DFT (r2SCAN) gives BaBiO3 [Pm-3m] a mass that the first step takes up as O2 of 2.0 %.

r2SCAN+U predicts that Mn₂MoO₆ [P1̄] has a density of 5.08 g/cm³ and an energy above competing phases of 19 meV/atom.

DFT (r2SCAN) predicts that hexagonal lanthanum oxide [P3̄m1] has a formation energy of -3.68 eV/atom. When it is measured, the formation enthalpy is -1790 kJ/mol, or -3.72 eV/atom (A-type hexagonal, 298 K).

hybrid DFT (HSE06) gives Sc₂Ge₂TeF₁₃ [P1̄] a computed band gap of 0.25 eV.

r2SCAN+rVV10 gives bismuth selenide [P2₁/m] a bulk modulus of 27 GPa. Measurements on Bi2Se3 (R-3m) find a bulk modulus of 32.9 GPa (powder, equation-of-state fit).

DFT (r2SCAN) gives Sr₂AgF₇ [P2₁/c] a magnetic moment of 0.00 μB/atom.

r2SCAN+rVV10 predicts that LaVS₄ [P2₁/m] has a formation energy of -1.47 eV/atom.

r2SCAN+rVV10 predicts that Bi₄O₅S [P1] has a formation energy of -1.17 eV/atom.